tetragonal K2HgBr2F2 (I4/mmm); HSE06 hybrid DFT; calculated band-gap energy: 3.28 eV
C12H12GdNaO12 (C2221); r2SCAN+rVV10; average volume per atom: 10.2 Å³/atom
triclinic CsPuHCl6 (P1); r2SCAN+U; closest H–Cl contact distance: 1.35 Å; closest Pu–Cl contact distance: 2.54 Å; closest Cs–Cl contact distance: 3.57 Å
orthorhombic La6Ni3Sn14 (Pmm2); r2SCAN meta-GGA; E_f: -0.66 eV/atom
hexagonal Ti5Si (P-62m); r2SCAN meta-GGA; unscreened Drude plasma energy: 2.70 eV; smallest eigenvalue of the unscreened plasma frequency tensor: 2.45 eV; energy of the lowest plasmon mode: 17.47 eV; solar absorptance of an opaque sample: 40 %; daylight transmittance of a 10 nm film: 18 %; hyperbolic spectral bandwidth Δ(ħω): 0.00 eV
hexagonal BaPtAg (P-6m2); r2SCAN meta-GGA; average imaginary part of the interband relative permittivity (800–2500 nm): 7.3
tetragonal niobium arsenide (I41md); r2SCAN meta-GGA; B_0: 172 GPa [expt.: bulk modulus 180 GPa (tetragonal, high-pressure XRD)]
orthorhombic Y6Zn5Sn (Cmmm); r2SCAN meta-GGA; worst-axis ρ_0λ: 30.2 ×10⁻¹⁶ Ω m²